First-principles data

[DFT (r2SCAN)] In3AlP3Sb (R3m): volume = 26 Å³ per atom
[DFT (r2SCAN)] AuAg (Pmmn): volume = 17 Å³ per atom
[optB88-vdW] TaTiSi2 (Amm2): volume = 15 Å³ per atom
[PET-OMAD-S (machine-learned potential)] BaBi (C2/m): volume = 41 Å³ per atom
[AM05] AlBAs2 (Pmn21): volume = 18 Å³ per atom
[HSE12s+SOC] BaCuSi (P63/mmc): volume = 26 Å³ per atom
[PET-OMAD-S (machine-learned potential)] Sc4TeSe5 (C2): volume = 24 Å³ per atom
[DFT (PBEsol)] GaBNAs (P3m1): volume = 13 Å³ per atom
[hybrid DFT (HSE06)] LaPtGe3 (I4mm): volume = 20 Å³ per atom
[PET-OMAD-S (machine-learned potential)] GaAl2NP2 (P3m1), +1% biaxial strain in the (0001) plane: volume = 17 Å³ per atom
[DFT (PBEsol)] TaPt2Ni (I-4m2): volume = 14 Å³ per atom
[optB88-vdW] BaRh2GaAs (I4mm): volume = 22 Å³ per atom
[r2SCAN+SOC] Cd3ZnIn2 (P4/mmm): volume = 22 Å³ per atom
[TM] CsAlSeS (Ama2), -0.5% uniaxial strain along [001]: volume = 35 Å³ per atom
[DFT (r2SCAN)] GaAl3Sb4 (P3m1): volume = 29 Å³ per atom
[DFT (r2SCAN)] InAl5P6 (C222): volume = 21 Å³ per atom
[rev-vdW-DF2] Ta2P3 (P-6m2): volume = 17 Å³ per atom
[PET-MAD-S 1.6 (machine-learned potential)] BaZnGa2Al (I-4m2): volume = 22 Å³ per atom
[hybrid DFT (HSE06)] CaAl2O4 (P21/m), +0.8% biaxial strain in the (001) plane: volume = 10 Å³ per atom [measured: unstrained CaAl2O4 (P21/c): volume = 12.76 Å³/atom (diffraction)]
[MS0] Ir (R-3m): volume = 14 Å³ per atom [measured: Ir (Fm-3m): volume = 14.15 Å³/atom (diffraction)]
[hybrid DFT (HSE06)] Sr2Sc2InGa (Imma): volume = 31 Å³ per atom
[PET-OMAD-S (machine-learned potential)] ScAgO2 (P63/mmc), at 16 GPa: volume = 12 Å³ per atom
[hybrid DFT (HSE06)] HfSe2 (Pbca): volume = 23 Å³ per atom
[MACE-MPA-0 (machine-learned potential)] Heusler ScCo2Sn: volume = 15 Å³ per atom [measured: volume = 14.81 Å³/atom (diffraction)]
[r2SCAN+D3(BJ)] Bi3SbS4F4 (Pm): volume = 19 Å³ per atom
[hybrid DFT (HSE06)] Cs2TeBr4I2 (I4/mmm): volume = 42 Å³ per atom
[DFT (r2SCAN)] ScGaAl3As5 (Imm2): volume = 24 Å³ per atom
[r2SCAN+rVV10] BaHSCl (P63mc): volume = 25 Å³ per atom
[hybrid DFT (HSE06)] B1 YN, +1.5% uniaxial strain along [001]: volume = 15 Å³ per atom [measured: unstrained YN (Fm-3m): volume = 14.65 Å³/atom (diffraction)]
[PBEsol+D3(BJ)-ATM] InSn (P4/mmm), at 4 GPa: volume = 24 Å³ per atom
[hybrid DFT (HSE06)] hexagonal close-packed Lu, +2% biaxial strain in the (11-20) plane: volume = 31 Å³ per atom [measured: unstrained Lu (P63/mmc): volume = 29.69 Å³/atom (diffraction)]
[SCAN+rVV10] FeGa2S4 (P-42m) (remark: not the ground state): volume = 21 Å³ per atom [measured: FeGa2S4 (P-3m1): volume = 19.91 Å³/atom (diffraction)]